When triclinic SbI3Cl8 (space group No. 2) is calculated with hybrid DFT (HSE06), the calculated band gap is 2.17 eV.
When rhombohedral HoCuGeCl6 (space group No. 146) is calculated with DFT (r2SCAN), the static dielectric constant is 11.4.
When rhombohedral AgScS2 (space group No. 160) is calculated with r²SCAN+rVV10, the net magnetic moment is 0.00 μB per atom.
We ran Boltzmann equation in PET-MAD, on a structure that the potential relaxed and DFT didn't on Y3AuSiSe7 (space group P63) (temperature: 300) and found that its mean lattice thermal conductivity at 300 K by the Boltzmann equation in a learned potential is 0.91 W/(m K), its lattice thermal conductivity in its best direction at 300 K by the Boltzmann equation in a learned potential is 1.11 W/(m K), its lattice thermal conductivity in its worst direction at 300 K by the Boltzmann equation in a learned potential is 0.81 W/(m K), its ratio of the best direction's lattice thermal conductivity to the worst's at 300 K by the Boltzmann equation in a learned potential is 1.36, its mean lattice thermal conductivity with one isotope of each element at 300 K by the Boltzmann equation in a learned potential is 0.93 W/(m K) and its mean width of the phonons, as a share of their frequency, at 300 K by the Boltzmann equation in a learned potential is 2.5 %.
We ran DFT (r2SCAN) on trigonal NaAl(SO4)2 (space group No. 147) and found that its electronic permittivity is 2.42, its lowest optical vibration is -18 cm⁻¹ and its highest vibration at Γ, with the longitudinal shift is 1317 cm⁻¹.
We ran DFT (r2SCAN) on monoclinic Na2SnI4 (space group No. 12) and found that its density is 4.11 g/cm³, its energy above competing phases is 10 meV/atom and its cohesive energy is 2.56 eV/atom.
We ran DFT (r2SCAN) on trigonal ordered ScHf1.5Ti3.5N6 (space group No. 164) and found that its least plasma energy over polarisations is 4.77 eV, its share of sunlight that a flat surface absorbs is 24 %, its plasmonic quality −ε1/ε2 at 633 nm is 4.30, its reflectance at 633 nm is 87 %, its contrast of the reflectance between polarisations at 633 nm is 2 points and its ratio of the second-greatest to the greatest of the three principal plasma energies is 1.
We ran r²SCAN+rVV10 on LiCuCO3 (space group Cmcm) and found that its volume is 10.8 Å³ per atom.
When tetragonal GeSi2O6 (space group No. 136) is calculated with DFT (r2SCAN), the static dielectric constant is 11.4.
When In2AlF9 (space group P321) is calculated with r²SCAN, for one domain at 0 K, the size of the longitudinal piezoelectric coefficient d along c is 0.0 pC/N.
We ran DFT-PBEsol on tetragonal TiIrSn4 (space group No. 125) and found that its density is 9.68 g/cm³ and its states at Fermi level is 0.78 per eV per atom.
In the lab, PdS2 (Pbca) shows a volume of 18.99 Å³/atom (diffraction). We ran hybrid DFT (HSE06) on orthorhombic PdS2 (space group No. 61) and found that its volume is 22.1 Å³ per atom.
When monoclinic SrSnP2Se6 (space group No. 4) is calculated with r²SCAN+rVV10, the largest coupling of a shear thickness vibration is 3.8 %, the largest transverse coefficient e31,f of a clamped film is 0.55 C/m² and the largest harvesting figure e31,f²/ε is 1.5 GPa.
We ran hybrid DFT (HSE06) on rhombohedral ThAg2As2 (space group No. 166) and found that its formation energy is -0.64 eV per atom.
We ran DFT (r2SCAN) on hexagonal La3AgGeSe7 (space group No. 173) and found that its electronic permittivity is 7.88, its lowest optical vibration at Γ is 34 cm⁻¹ and its highest vibration at Γ, with the longitudinal shift is 304 cm⁻¹.
We ran r²SCAN+rVV10 on InTe (space group C2/m) and found that its exfoliation energy is 17.7 meV/Å².
We ran DFT (r2SCAN) on LiNi2Al4 (space group P4/mmm) and found that its volume is 13.5 Å³ per atom.
We ran DFT (r2SCAN) on orthorhombic BaAu2H (space group No. 44) and found that its resistivity at 300 K of a square wire 8 nm wide in r2SCAN is 34.1 μΩ cm.
When trigonal Mg2OF2 (space group No. 164) is calculated with DFT (r2SCAN), the net magnetic moment is 0.00 μB per atom.
We ran DFT (r2SCAN) on Fe2PdGe (space group P4/mmm) and found that its largest atomic moment is 2.97 μB, its magnetisation is 1.24 T, its size of the spin polarisation at Fermi level is 31 % and its lead of parallel spins over the best other order is 16 meV per magnetic atom.
When monoclinic Rb2PbGeBr6 (space group No. 4) is calculated with DFT (r2SCAN), the density is 4.16 g/cm³, the energy above competing phases is 8 meV/atom and the cohesive energy is 2.94 eV/atom.
When YAgTe2 (space group P3m1) is calculated with a calculation of effective masses (r²SCAN on HSE06's structure, without spin-orbit coupling), the hole mass in the lightest direction is 0.42 mₑ, the hole mass in the heaviest direction is 0.58 mₑ, the holes' distance to the next band at their edge is 0.00 eV, the electrons' least distance to the next band, among the states near their edge is 1.27 eV and the holes' least distance to the next band, among the states near their edge is 0.00 eV.
When Al6B19O30N5 (space group R3m) is calculated with hybrid DFT (HSE06), the calculated band gap is 8.73 eV.
When monoclinic AgScCl4 (space group No. 13) is calculated with r²SCAN+D4, the formation energy is -1.88 eV per atom.